DFT results

r²SCAN gives PtGe (space group P63/mmc, #194) a formation energy from the elements of -0.44 eV per atom. In experiments on PtGe (Pnma), the formation enthalpy is -90.79 kJ/mol (direct synthesis calorimetry).
r²SCAN gives La3CuSi2 (space group Pnma, #62) a saturation magnetisation μ_0M_s of 0.14 T and a spin polarisation at the Fermi level of 61 %.
r²SCAN+rVV10 shifted to the HSE06 gap predicts that TaBrCl4 (space group P-1) has a n (λ = 589 nm, E at 40° to c) of 2.09, an index of refraction at 589 nm along a principal axis tilted 46° from a of 2.15 and a n(589 nm) at 25° from the b axis of 2.21.
r²SCAN+rVV10 gives ZnGa2Te3Se (space group P1, #1) a formation energy from the elements of -0.51 eV per atom.
r²SCAN+rVV10 gives C13H14N6O6 (space group P-1, #2) an average net Bader charge per C atom of 0.86 e, an average net Bader charge per H atom of 0.21 e, an average net Bader charge per O atom of -1.24 e and an average net Bader charge per N atom of -1.11 e.
r²SCAN predicts that CeBeGeH (space group P4/nmm, #129) has a mean atomic volume of 15.2 Å³ per atom.
r²SCAN gives Ni3PtSi2 (space group P4mm, #99) a 3d-projected electron count per Ni site in the occupied bands of 8.9, a Ni 3d-band center vs. EF (occupied states) of -2.61 eV, a 5d-projected electron count per Pt site in the occupied bands of 9.0, a Pt 5d-band center vs. EF (occupied states) of -4.74 eV, a 3p-projected electron count per Si site in the occupied bands of 3.0 and a Si 3p-band center vs. EF (occupied states) of -5.24 eV.
r²SCAN predicts that TiNbSn (space group Cmcm, #63) has a bulk elastic modulus of 134 GPa.